DFT results

## monoclinic Zn2TlAlCl4 (Cm), on the lattice of Hg2TlAlCl4
optB86b-vdW results
theoretical direct gap E_g,dir: 1.184 eV

## rhombohedral SnS2 (R-3m), at 1 GPa
LDA results
theoretical direct gap E_g,dir: 1.203 eV
measured: SnS2 (CdI2 type, P-3m1) at ambient pressure: smallest direct gap = 2.88 eV (single crystal, forbidden direct transitions, optical absorption)

## RbBe4As3 (P4/mmm), on the lattice of CsBe4As3
PBE0-1/3 results
theoretical direct gap E_g,dir: 2.576 eV

## scheelite LuPO4
HSE results
theoretical direct gap E_g,dir: 7.873 eV
measured: LuPO4 (I41/amd): optical gap = 8.6 eV (host exciton creation energy)

## rhombohedral SrPtBr6 (R-3)
HSE results
theoretical direct gap E_g,dir: 2.574 eV
shear modulus (VRH average): 8.88 GPa
Hill-averaged Young's modulus: 23.21 GPa
C11: 30.40 GPa
C12: 10.74 GPa
C13: 15.40 GPa

## rhombohedral InGaZnO4 (R3m), -3% biaxial strain in the (11-20) plane
HSE results
theoretical direct gap E_g,dir: 3.057 eV
measured: unstrained InGaZnO4 (R-3m): band gap = 3.5 eV (single crystal)

## GeS3 (P21/m)
HSE results
remark: doubtful
theoretical direct gap E_g,dir: 0.571 eV

## trigonal YCuTe2 (P-3m1)
r²SCAN results
theoretical direct gap E_g,dir: 0.903 eV

## rhombohedral TlBiF6 (R-3)
r²SCAN results
theoretical direct gap E_g,dir: 2.386 eV

## rhombohedral CdGa4P4S (R3m), +1.5% biaxial strain in the (10-10) plane, other dimensions held
HSE results
theoretical direct gap E_g,dir: 2.130 eV
strain-induced change in total energy: 5.097 meV/atom
avg. in-plane stress (+ = tension): 2.800 GPa

## tetragonal Ba5Sb2OTe (P4/mmm)
HSE results
theoretical direct gap E_g,dir: 1.104 eV

## triclinic Sc2Si4O11 (P-1), -0.8% uniaxial strain along [100]
GW (G0W0@HSE06) results
theoretical direct gap E_g,dir: 7.677 eV

## monoclinic C10H10Br2O2 (Cc), at 2 GPa
HSE06+D3 results
theoretical direct gap E_g,dir: 2.595 eV
hole eff. mass (directional harmonic avg.): 1.998 m₀

## rhombohedral CH6BF4N3 (R3m), at 2 GPa
HSE06+D3 results
theoretical direct gap E_g,dir: 7.444 eV
hole eff. mass (directional harmonic avg.): 3.146 m₀
measured: CH6BF4N3 (R3m) at ambient pressure: optical gap = 6.42 eV (UV transmission cut-off edge)

## rhombohedral Hg3Al2Se6 (R3)
HSE results
theoretical direct gap E_g,dir: 1.478 eV

## tetragonal Y5AgSe8 (I-4)
HSE results
theoretical direct gap E_g,dir: 2.593 eV